Calculated properties

an ordered Hf0.5Zr0.5O2(010) slab (space group No. 7) (15.2 Å slab) was studied in GGA-PBE, where its mean NN distance equals 2.072 Å, its slab thickness between the outermost nuclei equals 14.45 Å and its min. internuclear distance equals 1.961 Å. Al3PAs2 (space group No. 156) was studied in GGA-PBE, where its cell parameter a equals 4.002 Å, its length of lattice vector c equals 9.805 Å, its density equals 3.197 g/cm^3, its mean NN distance equals 2.433 Å and its min. internuclear distance equals 2.390 Å. Within rev-vdW-DF2, a sheet of Si3H (space group P-3m1) (1 layer) is found to have a conduction-band effective mass of 0.22 m₀. Within HSE03, an ordered Mg0.5Zn0.5O(11-20) slab (space group No. 160) (6.5 Å slab) is found to have an electron affinity of 3.2 eV. Within GGA-PBEsol, a neutral Hf vacancy in HfTiSi4 (space group Amm2) (30-atom cell, from the pure elements) is found to have an energy of formation of 3.2 eV. Within GGA-PBEsol, a neutral In vacancy (V_In) in In2GaN3 (space group No. 12) (biaxially strained by +2.25% in the (10-10) plane ({211} in cubic notation), cell of 24 atoms, elemental reference states) (remark: doubtful: it includes the strain energy of another functional's geometry) is found to have an energy of formation of 3.7 eV. Within GGA-PBEsol, MgNiH3 (space group No. 221) is found to have a V/N of 7 A^3/atom. a Ti2NP(11-20) slab (space group No. 166) (9.5 Å slab) was studied in GGA-PBE (remark: doubtful), where its electronic density of states near the Fermi level (within about 0.2 eV) equals 0.373 states/eV per atom. Within r²SCAN, a neutral Ga vacancy (site 6 of 6) in Ga6P5As (space group Cm) (36-atom cell, from the pure elements) (remark: doubtful: it includes the strain energy of another functional's geometry) is found to have an energy of formation of 3.2 eV. Within PBE0, ordered Hg0.5Zn0.5Se (space group No. 156) is found to have a calculated bandgap energy of 1.4 eV. Within LDA, an isolated sheet of ordered SbOBr0.5I0.5 (space group No. 99) (1 layer thick) is found to have a conduction-band effective mass of 0.22 m₀. A neutral N vacancy (V_N) in B2NP (space group No. 156) (36 atoms per supercell) was studied in GGA-PBE, where its calculated HOMO-LUMO gap equals 0.000 eV. An isolated sheet of CdI2-type hafnium(IV) sulfide (3-layer) was studied in LDA, where its ionisation energy equals 6.5 eV. a SrCdSbF(100) slab (space group No. 129) (4.4 Å slab) was studied in GGA-PBEsol, where its calculated direct gap E_g,dir equals 0.405 eV. beta-indium(II) selenide was studied in LDA, where its calculated direct gap E_g,dir equals 0.146 eV. In the lab, it shows a band gap of 1.34 eV (single crystal, 17 K, optical absorption edge). ordered Sn0.25Si0.25Ge0.5 (space group No. 115) was studied in rev-vdW-DF2, where its electronic density of states near the Fermi level (within about 0.4 eV) equals 0.064 states/eV per atom and its mixing energy relative to SiGe and SnGe in the F-43m structure equals 45.56 meV per atom. Within GGA-PBE, a neutral Ti vacancy (V_Ti) in TiTaSi4 (space group No. 11) (24-atom supercell, referenced to the pure elements) is found to have an energy of formation of 1.8 eV. an orthorhombic perovskite barium cerium oxide(001) slab (space group No. 62) (12.4 Å slab) was studied in GGA-PBEsol, where its electron affinity equals 3.0 eV. Within GGA-PBEsol, a δ1-molybdenum mononitride(11-20) slab (4.3 Å slab) is found to have a vacuum work function of 4.0 eV. Experimentally, MoN (phase not stated) has a work function of 5.33 eV (capacitor top electrode material). An isolated sheet of beta-gallium monoselenide (space group No. 194) (2-layer) was studied in optB86b-vdW, where its ionisation energy equals 5.6 eV. Experimentally, GaSe (P-6m2) has an ionisation energy of 5.4 eV (ultraviolet photoemission in ultrahigh vacuum). Within LDA, an isolated sheet of lead monoselenide (space group No. 63) (2-layer) is found to have a cleavage energy of 0.4 J/m^2. Within GGA-PBEsol, a (100)-oriented slab of tungsten monophosphide (≈8 Å thick, P → N substitution at the outermost P sites) is found to have a mean NN distance of 2.213 Å, a thickness t measured between outermost atomic centres of 7.654 Å and a substituent–host NN distance in the slab of 1.927 Å. Within LDA, a neutral W interstitial (W_i) in ordered W0.5Mo0.5Se2 (space group No. 164) (36 atoms per supercell) is found to have a maximum local spin moment of 0.000 μB. Within rVV10, an isolated sheet of dithallium oxide (space group No. 166) (1 layer thick) is found to have a cleavage energy of 0.4 J/m^2.